When Ag2TaSbO6 (R-3) is calculated with DFT (r2SCAN), the volume is 12 A^3/atom. When FrLaO2 (P3121) is calculated with hybrid DFT (HSE06), the volume is 28 A^3/atom. We ran DFT (r2SCAN) on NaLaCu2P2 (P-3m1) and found that its volume is 19 A^3/atom. When RbNa2BN2 (Immm) is calculated with DFT (r2SCAN), the volume is 16 A^3/atom. We ran r2SCAN+rVV10 on LiIn2Te3I (Cm) and found that its volume is 36 A^3/atom. We ran r2SCAN+rVV10 on Li2CeF6 (P-31m) and found that its volume is 12 A^3/atom. When CuSi2P3 (Imm2) is calculated with DFT (r2SCAN), the volume is 18 A^3/atom. When MgZnMo3N5 (Pmm2) (nonmagnetic calculation) is calculated with DFT (r2SCAN), the volume is 10 A^3/atom. When PdPb (P63/mmc) is calculated with DFT-PBEsol, the volume is 21 A^3/atom. We ran r2SCAN+rVV10 on RhSeCl (P63mc) and found that its volume is 21 A^3/atom. We ran r2SCAN+rVV10 on Y4Nb3VO16 (P-4) and found that its volume is 12 A^3/atom. When K2NaGaH6 (Fm-3m) is calculated with DFT (r2SCAN), the volume is 13 A^3/atom. When TaTc2Si (Fm-3m) is calculated with DFT (r2SCAN), the volume is 14 A^3/atom. When LaAsSe (Pnma) is calculated with r2SCAN+rVV10, the volume is 25 A^3/atom. We ran DFT (r2SCAN) on Cs4Au7Sn2 (R-3m) and found that its volume is 32 A^3/atom. In experiments on Cs4Au7Sn2 (R-3m), the volume is 30.41 Å³/atom (diffraction). We ran DFT (r2SCAN) on Y2Mg4Cd2Te (I4/mmm) and found that its volume is 24 A^3/atom.